| compound | symmetry | measured | functional | remark | calculated band-gap energy [eV] |
|---|---|---|---|---|---|
| PtSnTe4 | #10 | - | HSE06 | - | 0.00 |
| C11H7AuIN | #2 | - | r2SCAN+rVV10 | - | 2.78 |
| RbLiNbBr6 | P-31c | - | HSE06 | - | 1.57 |
| Co2CsO18P6 | #12 | - | HSE06 | - | 0.00 |
| C7H11N3O2S | #2 | - | HSE06 | - | 4.31 |
| SrCdBiF | P4/nmm | - | HSE06 | - | 1.02 |
| AgF6Li2Pd | #1 | - | HSE06 | - | 2.28 |
| Mg6O8Ti | #225 | - | GW (G₀W₀@r2SCAN) | - | 6.70 |
| Ca2NbO6Y | #14 | - | HSE06 | - | 5.04 |
| Rb2KNpS4 | P2/m | - | HSE06 | - | 1.54 |
| Br6Na2ScTl | #146 | - | HSE06 | - | 3.99 |
| Ba5Mg4Si4 | #87 | - | HSE06 | - | 0.00 |
| BaCaNb4O12 | #123 | - | HSE06 | - | 2.79 |
| MgSiP2 (magnesium silicon diphosphide) | #33 | MgSiP2 (chalcopyrite, I-42d): band gap = 2.34 eV (UV-vis-NIR transmittance) | GW (G₀W₀@r2SCAN) | - | 2.86 |
| KNaCmNbO5 | #129 | - | r2SCAN | - | 2.89 |
| MnO5Ra3 | #140 | - | HSE06 | - | 2.69 |
| Ce2Hf3N6Pu | #12 | - | r2SCAN | - | 0.00 |
| Ca11Mn2N10 | #8 | - | HSE06 | - | 1.53 |
| ordered Zr0.75Ti0.25S2 | #166 | - | r2SCAN+rVV10 | - | 0.76 |
| AlAu2LaSi | #129 | - | HSE06 | - | 0.00 |
| C16H18NO3P | #2 | - | HSE06 | - | 5.12 |
| C14H14Cl2Sn | C2/c | - | r2SCAN+rVV10 | - | 3.08 |
| Na3PrS6Tm2 | #12 | - | HSE06 | 4f levels left out | 3.19 |
| TlPbPS4 | Pnma | - | HSE06 | - | 2.75 |
| Sr2GdIrO6 | P21/c | - | HSE06 | - | 0.83 |
| Ir2O6Y | #162 | - | HSE06 | - | 0.81 |
| GeNd2O5 | #14 | - | HSE06 | 4f levels left out | 5.69 |
| CuF9Pd2Rb3 | #12 | - | r2SCAN+U | - | 1.53 |
| AgBr6Rb2Tl3 | #12 | - | r2SCAN+rVV10 | - | 2.74 |
| KCN7 | P21/c | - | HSE06 | - | 4.62 |
| NaNbS6 | #9 | - | HSE06 | - | 2.50 |
| CrO6Y2 | #15 | - | GW (G₀W₀@r2SCAN) | - | 3.75 |